formula & space group & case & method & remark & result & experiment \\
\hline
ordered Ta₀.₅Nb₀.₅N & P4/mmm & - & DFT-PBE & - & formation energy from the elements -0.90 eV per atom & - \\
VSnS4 & P-3m1 & +1% uniaxial strain along [1-100] & optB88-vdW & - & calculated band gap E_g 0.00 eV & - \\
GaIn₃Sb₂As₂ & P4̄m2 & - & DFT-PBEsol & - & arithmetic mean of the Voigt and Reuss shear moduli 22.69 GPa; E_Hill 59.16 GPa; elastic constant C11 80.05 GPa; elastic constant C12 31.24 GPa; elastic constant C13 39.24 GPa; elastic constant C33 72.83 GPa & - \\
ordered Cd₀.₇₅Zn₀.₂₅S & P4̄3m & - & DFT-PBEsol & - & Poisson's ratio (Hill) 0.357; aggregate compressional wave velocity V_P 4.430 km/s; speed of sound (shear waves, polycrystal) 2.089 km/s; Debye temperature from elastic wave velocities 245.1 K & - \\
Sn₂CGe & P3m1 & - & DFT-PBE & - & formation energy from the elements 0.61 eV per atom & - \\
SiTeO4 & Cmmm & - & DFT-PBE & - & Debye temperature from elastic wave velocities 592.8 K & - \\
AgCaAs & P6̄2m & biaxially strained by +1.6% in the (0001) plane & PET-MAD-S 1.6 (machine-learned potential) & - & strain energy E_s 4.039 meV/atom; mean biaxial stress (tension positive) 1.823 GPa & - \\
FeCuP & P6̄2m & - & MACE-MPA-0 (machine-learned potential) & - & volume 11.7 Å³/atom & - \\
NiBaGe & Pnma & - & DFT-PBE & - & highest spin moment of any atom 0.000 Bohr magnetons & - \\
MoWS₃Se & P3m1 & - & PBE+D3(BJ) & - & average electron effective mass 0.53 m_e & - \\
Ga₆P₂AsSb₃ & Pm & biaxially strained by -2.4% in the (001) plane & DFT-PBEsol & - & calculated band gap E_g 0.00 eV & - \\
NbIrS₄ & - & isolated sheet, fixed TaNbS₄ cell & DFT-HSE06 & - & IP 5.44 eV & - \\
HfSc₂SrO₆ & R32 & - & MACE-MPA-0 (machine-learned potential) & without LO-TO splitting & highest optical phonon frequency at Γ 711 1/cm & - \\
Sn₂Au₃Ni₃ & Pm & biaxially strained by -0.5% in the (001) plane & DFT-PBEsol & - & volume 15.4 Å³/atom & - \\
SnCsCl₂Br perovskite & P4/mmm & (001) in-plane biaxial strain of +3%, no out-of-plane cell relaxation & SCAN & - & calculated band gap E_g 1.13 eV & unstrained SnCsCl2Br (alloy, Pm-3m): band gap = 2.42 eV (diffuse reflectance) \\
NiPdPtFe₃ & Amm2 & uniaxial ε_[100] = +1.6%, ε_⊥ = 0 & DFT-PBE & - & near-Fermi-level density of states (DOS, window half-width ≈ 0.4 eV) 0.807 states/eV per atom; spin polarisation in the vicinity of the Fermi level -54.66 %; highest spin moment of any atom 2.941 Bohr magnetons; strain energy E_s 3.074 meV/atom; uniaxial stress σ (positive in tension) 4.920 GPa & - \\
Ge₂MnSe₄ & - & isolated sheet & DFT-PBEsol & doubtful & work function 5.22 eV & - \\
AlGa₂As₂Sb & Imm2 & - & DFT (LDA) & - & calculated smallest direct gap 0.483 eV & - \\
Pb2TeS & R-3m & - & DFT-PBEsol & - & formation energy from the elements -0.44 eV per atom & - \\
Co2SeS & P-6m2 & - & DFT-PBEsol & - & Debye temperature from elastic wave velocities 310.2 K & - \\
NbN & Fm-3m & - & DFT-PBEsol & without LO-TO splitting & highest optical phonon frequency at Γ 408 1/cm & - \\
ordered Mg₀.₂₅Hg₀.₇₅O & Pm & - & SevenNet-0+D3(BJ) (machine-learned potential) & - & bulk modulus B 95 GPa & - \\
InSbSe₃ & - & isolated sheet & MACE-MPA-0 (machine-learned potential) & - & lowest zone-center optical phonon frequency (negative if imaginary) 13.66 1/cm & - \\
BiTaSe4 & Cmmm & - & MACE-MPA-0 (machine-learned potential) & without LO-TO splitting & highest optical phonon frequency at Γ 216 1/cm & - \\
TaCoSe₂Te₂ & P6̄m2 & - & r2SCAN+rVV10 & - & near-Fermi-level density of states (DOS, window half-width ≈ 0.2 eV) 0.653 states/eV per atom & - \\
TaWS4 & - & sheet & DFT-PBE & - & work function 5.81 eV & - \\
TaPb₂AlO₆ & Pmm2 & - & DFT-PBE & doubtful & average electron effective mass 0.44 m_e & - \\
NbWO4 & Cmmm & -2.4% biaxial strain in the (100) plane & DFT (LDA) & - & volume 10.7 Å³/atom & - \\
CuAu₂ & P3̄m1 & biaxially strained by +1.5% in the (0001) plane & DFT-PBE & - & calculated band gap E_g 0.00 eV & - \\
ZrW₂C₃ & P3̄m1 & - & LAK & - & near-Fermi-level density of states (DOS, window half-width ≈ 0.2 eV) 0.431 states/eV per atom & - \\
ordered Mg₀.₇₅Cd₀.₂₅O & Pm3̄m & - & DFT-HSE06 & - & calculated smallest direct gap 4.488 eV & - \\
CdMg₂O₃ & C2/m & - & r2SCAN+D4 & - & calculated band gap E_g 2.62 eV & - \\